HSE06@PBE gives AlGaN₂ (space group P3m1) (+3% (0001) biaxial strain) a calculated smallest direct gap of 3.707 eV.

HSE03 predicts that Sr2InNbO6 (space group P4/mmm) has a calculated smallest direct gap of 2.929 eV.

In the lab, SnO2 (P42/mnm) shows a band gap of 3.5 eV (approximate). DFT (LDA) gives rutile SnO2 (space group P42/mnm) a calculated smallest direct gap of 0.463 eV.

As measured, SnS2 (CdI2 type, P-3m1) has a smallest direct gap of 2.88 eV (single crystal, forbidden direct transitions, optical absorption). GW (G0W0@PBE) predicts that SnS2 (space group P42/nmc) has a calculated smallest direct gap of 1.758 eV.

In experiments on unstrained InS (orthorhombic, Pnnm), the smallest direct gap is 2.58 eV (single crystal, 10 K, optical absorption). DFT-r2SCAN gives orthorhombic indium(II) sulfide (-0.75% (001) biaxial strain) a calculated smallest direct gap of 1.883 eV.

DFT-r2SCAN predicts that Be₂NaBO₃F₂ (space group R32) (remark: doubtful: it relaxed to a cell whose proportions differ from the given one's by over 8%) has a calculated smallest direct gap of 6.970 eV.

PBE0 predicts that MgPb₂S₂Se (space group P3̄m1) (+1% (0001) biaxial strain) has a calculated smallest direct gap of 1.862 eV.

As measured, Si (Fd-3m) at ambient pressure has a smallest direct gap of 3.48 eV. GFN1-xTB (tight binding) predicts that elemental silicon (at a pressure of 1.5 GPa) has a calculated smallest direct gap of 1.191 eV.

HSE06@PBE gives HfWO5 (space group Pmm2) (-1% biaxial strain in the (001) plane) a calculated smallest direct gap of 1.058 eV.

B3LYP predicts that Rb₂SiBrI₅ (space group I4mm) has a calculated smallest direct gap of 1.262 eV.

As measured, unstrained SrTiO3 (cubic perovskite, Pm-3m) has a smallest direct gap of 3.77 eV (single crystal, 300 K, spectroscopic ellipsometry). DFT-PBE predicts that cubic SrTiO3 (space group Pm-3m) (+2.4% biaxial strain in the (110) plane, other dimensions held) has a calculated smallest direct gap of 2.057 eV.

DFT-HSE06 gives AlAuAsCl (space group R3m) a calculated smallest direct gap of 1.797 eV.

DFT-PBEsol gives 2H-CuInO2 (space group P63/mmc) a calculated smallest direct gap of 0.691 eV.

revPBE predicts that a freestanding sheet of Sn₃SSe₅ has a calculated smallest direct gap of 0.978 eV.

PBE+D3 predicts that a freestanding sheet of GeSn₃O₄ has a calculated smallest direct gap of 2.690 eV.

DFT (LDA) gives GeSi₅C₆ (space group P3m1) (uniaxial strain ε = -3% along [112̄0]) a calculated smallest direct gap of 2.874 eV.

PBE0@PBE gives MgH₂MoO₅ (space group P1̄) (uniaxial strain ε = +1% along [001]) a calculated smallest direct gap of 6.681 eV.

DFT-HSE06 predicts that Hf₃GeO₈ (space group P4̄m2) has a calculated smallest direct gap of 2.628 eV.

DFT-PBEsol gives LaYCr2O6 (space group R3) (+1% uniaxial strain along [0001]) a calculated smallest direct gap of 1.528 eV.

DFT-r2SCAN predicts that Sn₂AgLaO₆ (space group P4/mmm) (at a pressure of 8 GPa) has a calculated smallest direct gap of 2.670 eV.

HSE06@PBE gives Zn₂STe (space group P3m1) (-1.5% (112̄0) biaxial strain) a calculated smallest direct gap of 1.060 eV.

Measurements on unstrained Lu2Si2O7 (C2/m) find an optical gap of 7.15 eV (10 K, exciton peak in synchrotron VUV luminescence excitation). DFT-PBEsol predicts that lutetium disilicate (space group C2/m) (+2% (010) biaxial strain) has a calculated smallest direct gap of 4.558 eV.

HSE06@PBE predicts that Mo₂SSe₃ (space group P6̄m2) has a calculated smallest direct gap of 1.507 eV.

GLLB-SC predicts that a sheet of Hf3TiSe8 has a calculated smallest direct gap of 0.821 eV.

PBE0@PBE gives Zn₂Mg₂SSe₃ (space group P3m1) (+0.5% (0001) biaxial strain) a calculated smallest direct gap of 3.639 eV.

PBE0@PBE predicts that ZnHgMg₂Te₄ (space group Cm) has a calculated smallest direct gap of 2.405 eV.

In the lab, Al0.2Ga0.8As (alloy, F-43m) shows a band gap of 1.76 eV (film, low temperature, -400 mV bias, photocurrent onset). PBE0@PBE gives AlGa₄As₅ (space group Cm) (+2% uniaxial deformation along [010], cell otherwise fixed) a calculated smallest direct gap of 1.433 eV.

GLLB-SC gives Al₂Ga₄SbPAs₄ (space group C2) a calculated smallest direct gap of 1.220 eV.

DFT-PBEsol gives ZrSiC2 (space group P3m1) a calculated smallest direct gap of 0.690 eV.

As measured, Zn2MgO3 (alloy, P63mc) has a band gap of 3.99 eV (film, optical transmission). HSE06@PBE predicts that Zn₂MgO₃ (space group P3m1) (ordered, space group P3m1, 33% unlike pairs) has a calculated smallest direct gap of 3.089 eV.

DFT (LDA) gives Ti2GeO6 (space group C222) a calculated smallest direct gap of 3.726 eV.

DFT-PBEsol gives Al₈AsPSb₆ (space group Amm2) (+5.4% shear, axes [001] and [100]) a calculated smallest direct gap of 0.607 eV.